DFT results

[HSEsol] Al3InPAs3 [Amm2], neutral As-on-In antisite, 32-atom cell: calculated largest spacing between adjacent energy levels near the Fermi level = 0.638 eV, calculated energy gap between occupied and unoccupied states = 0.638 eV
[PBE] rutile vanadium(IV) oxide: unit-cell parameter a = 4.588 Å, c = 2.843 Å, mass per unit volume = 4.603 g/cc, ⟨d_NN⟩ = 1.925 Å, mean separation ⟨d⟩ between vanadium and its 6 closest neighbors = 1.932 Å; vs measured: a = 4.55, c = 2.86 Å (rutile R, high-temperature phase), density 4.65 g/cm³ (tetragonal, theoretical density)
[PBE] GaAlAsSb [Pmm2], Zn_{Ga}, 1 in every 8 substituted (remark: doubtful): ΔE_sub = 0.5 eV
[PBEsol] Li7TaO6 [R3], N substituting for O (6-fold site), 16.7% N: total spin magnetic moment of the cell = 1 μ_B, maximum local spin moment = 0.500 μ_B
[HSE06@PBE] BiSbSeTe2 [P21/m]: calculated E_g (direct) = 0.599 eV
[r2SCAN+rVV10] rocksalt magnesium monoxide, (110)-oriented surface, 13.4 Å slab (remark: doubtful: it includes the strain energy of another functional's geometry): γ_surf = 2.7 J/m2; vs measured: MgO (Fm-3m): mean surface energy 1 J/m² (298 K, in vacuum)
[PBE] Hf2Zr2Se4Te3S, two-dimensional structure (remark: doubtful): VBM depth below vacuum = 5.1 eV
[MACE-MPA-0 (machine-learned potential)] GeO2 [P1]: volume = 20 Å^3/atom; vs measured: GeO2 (P42/mnm): volume 9.22 Å³/atom (diffraction)
[WC] AuCu3-type LaPb3 (remark: doubtful: the average over energy may be far from the value at the Fermi level itself, and can even change the other way): D(E) averaged from about 0.4 eV below to about 0.4 eV above E_F = 0.638 states/eV per atom
[r2SCAN+rVV10] SnSi2 [P3m1], (11-20)-oriented surface, 8.3 Å layer with hydrogen surface passivation: conduction band minimum below the vacuum level = 3.4 eV
[PBE+D4] B2AsSb [R3m], (11-20)-oriented surface, 7.0 Å slab: VBM depth below vacuum = 4.9 eV
[PBE+D3(BJ)] Al4P2AsSb [Cm], (010)-oriented surface, 6.1 Å slab: conduction band minimum below the vacuum level = 4.9 eV
[GLLB-SC] GeSiO4 [P-421m]: calculated E_g (direct) = 5.100 eV
[r2SCAN] In2AlP2Sb [Imm2], (010) surface, 10.7 Å film: VBM depth below vacuum = 4.8 eV
[SevenNet-0 (machine-learned potential)] YNbO4 (yttrium orthoniobate) [P2/c]: compression modulus = 134 GPa
[PBE] CsAlS2 [Fd-3m]: Voigt–Reuss–Hill shear modulus = 12.77 GPa, modulus of elasticity (Hill average) = 34.43 GPa, elastic constant C11 = 44.63 GPa, elastic constant C12 = 34.30 GPa, elastic constant C44 = 23.03 GPa, maximum zone-centre vibrational frequency of the computational cell = 486.3 cm⁻¹
[PBE+D3(BJ)] SbVC2 [R3m], two-dimensional structure, 2L: ⟨d_NN⟩ = 2.000 Å, height difference Δz between the highest and lowest atoms = 10.33 Å, average layer-to-layer distance = 6.914 Å
[PBE] HfZrO4 [I41/a], Y substituting for Zr, 1 in 4: total spin magnetic moment of the cell = 0.992 μ_B, maximum local spin moment = 0.129 μ_B
[PW91] TiNiSi2 [Pmmn], (001)-oriented surface, 14.5 Å slab (remark: doubtful: it includes the strain energy of another functional's geometry): γ_surf = 1.1 J/m2
[r2SCAN] Al3PAs2 [C222], Li_{i} (q = 0), cell size N_atoms = 24: calculated largest spacing between adjacent energy levels near the Fermi level = 1.562 eV, calculated energy gap between occupied and unoccupied states = 0.000 eV
[HSEsol] TiSnS2TeSe, two-dimensional structure (remark: doubtful: this k-mesh is coarse for a metal): E_vac − E_F = 5.7 eV
[mBJ] Ge3Si13 [R3m]: calculated largest spacing between adjacent energy levels near the Fermi level = 1.064 eV, calculated energy gap between occupied and unoccupied states = 1.064 eV
[PBE] Ga3SbS4 [I4/mmm], (100) surface, 11.0 Å film: ⟨d_NN⟩ = 2.568 Å, slab thickness d between the centres of the outermost atoms = 8.251 Å, shortest interatomic distance = 2.492 Å
[PBE] Ga5P4Sb [Imm2]: lowest zone-center optical phonon frequency (negative if imaginary) = 56.17 cm⁻¹